According to revPBE+D3, alpha-FeLiPO4 (remark: D3 may have made this false; in its own antiferromagnetic order) has a net moment of 0.00 μB/atom. Measurements on it find a saturation moment per atom of 0.6286 μB (orthorhombic olivine, single crystal, in a saturating field, 5 K, pulsed-field magnetization).
According to rVV10, Mn3O4 in I41/amd (remark: in its own antiferromagnetic order) has a net moment of 0.00 μB/atom. Experimentally, Mn3O4 (I41/amd) has a saturation moment per atom of 0.264 μB (body-centred tetragonal).
According to BEEF-vdW, Ga3Sc5 in P63/mcm, #193 has a net moment of 0.00 μB/atom.
According to revPBE+D3, helvite (Mn4Be3Si3O12S) (remark: D3 may have made this false; in its own antiferromagnetic order) has a net moment of 0.00 μB/atom.
At the B3LYP level, Sn3Y5 in P63/mcm, #193 shows a net moment of 0.00 μB/atom.
At the DFT-LDA level, BaGd2CuO5 in Pnma (remark: in its own antiferromagnetic order) shows a net moment of 0.00 μB/atom.
At the r²SCAN+rVV10 level, Cr2O3 in R-3c (remark: in its own antiferromagnetic order) shows a net moment of 0.00 μB/atom.
At the r²SCAN+rVV10 level, hübnerite (WMnO4) (remark: in its own antiferromagnetic order) shows a net moment of 0.00 μB/atom.